Simulation summary

We ran r²SCAN on orthorhombic InAl2NP2 (Imm2, No. 44) (-1.5% isotropic strain within the (001) plane) and found that its lattice parameter a is 3.713 Å, its unit-cell edge length b is 10.89 Å, its lattice parameter c is 5.343 Å, its calculated density is 3.761 g cm⁻³, its mean nearest-neighbor separation is 2.090 Å and its distance from phosphorus to the closest atom in its first coordination shell is 2.342 Å.

We ran optB88-vdW on tetragonal Ni2SnIn (P4/mmm, No. 123) and found that its lowest zone-center optical phonon frequency (negative if imaginary) is 36.07 cm-1.

We ran MEAM (force field) on B20 PdAl (remark: without LO-TO splitting) and found that its highest phonon wavenumber at q = 0 (without LO–TO splitting) is 311 cm-1.

We ran PBEsol on YAP (YAlO3) (+1.2% uniaxial strain parallel to [100]) and found that its energy relative to the unstrained structure is 1.053 meV/atom and its σ_uniaxial (tensile > 0) is 2.776 GPa.

We ran PBEsol+D3 on tetragonal CuAlTe2 (I-42d, No. 122) (-0.8% isotropic strain within the (001) plane) (remark: without LO-TO splitting) and found that its highest phonon wavenumber at q = 0 (without LO–TO splitting) is 339 cm-1.

We ran PET-OMAD-S (machine-learned potential) on La4Se3S (Pm-3m) (remark: without LO-TO splitting) and found that its highest phonon wavenumber at q = 0 (without LO–TO splitting) is 199 cm-1.

When Ti4InC2As (P-6m2) is calculated with PET-OMAD-S (machine-learned potential), the heat of formation is -0.9 eV/atom.

When CdZnSc4O8 (F-43m) is calculated with PBEsol, the εs is 17.

When orthorhombic Si2GeS6 (Fdd2, No. 43) is calculated with LDA (remark: doubtful: it includes the strain energy of another functional's geometry), the ΔH_mix relative to GeS2 (Fdd2) and SiS2 (Fdd2) is -6.358 meV/atom.

We ran r²SCAN on ZrC2 (P6/mmm) and found that its mean density of states in a window of roughly ±0.2 eV centred on EF is 0.293 states/eV per atom and its average Fermi velocity is 8.643 10⁵ m/s.

When hexagonal Sc2SbBi (P63/mmc, No. 194) (+0.5% isotropic strain within the (0001) plane) is calculated with SevenNet-l3i5 (machine-learned potential), the mean atomic volume is 27 Å^3/atom.

In experiments on ScSe (Fm-3m), the volume is 20.09 Å³/atom (diffraction). We ran r²SCAN on hexagonal ScSe (P63/mmc, No. 194) and found that its mean atomic volume is 21 Å^3/atom.

When tetragonal Fe3AlSi2 (P4/mmm, No. 123) is calculated with PBEsol, the mean density of states in a window of roughly ±0.4 eV centred on EF is 0.634 states/eV per atom.

When rhombohedral Pb2Ge3 (R3m, No. 160) is calculated with HSE06, the heat of formation is 0.2 eV/atom.

Experiment gives In0.25Ga0.75As (alloy, F-43m) a band gap of 1.18 eV (film, strained on GaAs, optical measurement). We ran HSE12s on tetragonal ordered In0.25Ga0.75As (P-4m2, No. 115) and found that its calculated band-gap energy is 1.1 eV.

We ran r²SCAN on L10 VPt (remark: without LO-TO splitting) and found that its highest phonon wavenumber at q = 0 (without LO–TO splitting) is 230 cm-1.

When MgSiO3 ilmenite (+1.5% [1-100] uniaxial strain, lateral dimensions fixed) is calculated with PBEsol, the energy relative to the unstrained structure is 2.626 meV/atom and the σ_uniaxial (tensile > 0) is 6.266 GPa.

When rhombohedral Ca2LaTaO6 (R-3, No. 148) is calculated with MACE-MPA-0 (machine-learned potential), the mean atomic volume is 15 Å^3/atom.

We ran r²SCAN on orthorhombic RbKAuAs (Ama2, No. 40) and found that its lattice parameter a is 6.401 Å, its unit-cell edge length b is 7.664 Å, its lattice parameter c is 10.21 Å, its calculated density is 5.256 g cm⁻³, its mean nearest-neighbor separation is 2.974 Å and its distance from gold to the closest atom in its first coordination shell is 2.504 Å.

We ran PET-OMat-S+D3(BJ) (machine-learned potential) on orthorhombic LiCd2InSe2S2 (Fmm2, No. 42) and found that its lowest zone-center optical phonon frequency (negative if imaginary) is 54.99 cm-1.

We ran r²SCAN on monoclinic InAl3Ga3P4Sb3 (Cm, No. 8) (+1.5% isotropic strain within the (001) plane) and found that its energy relative to the unstrained structure is 4.296 meV/atom and its avg. in-plane stress (+ = tension) is 1.842 GPa.

We ran HSE06 on orthorhombic ordered CdS0.4Se0.6 (Imm2, No. 44) and found that its calculated band-gap energy is 1.7 eV.

When monoclinic WGeSi (C2/m, No. 12) is calculated with SevenNet-l3i5 (machine-learned potential), the heat of formation is -0.1 eV/atom.

We ran rVV10 on monoclinic ordered MoS0.5Se1.5 (C2/m, No. 12) and found that its heat of formation is -0.5 eV/atom.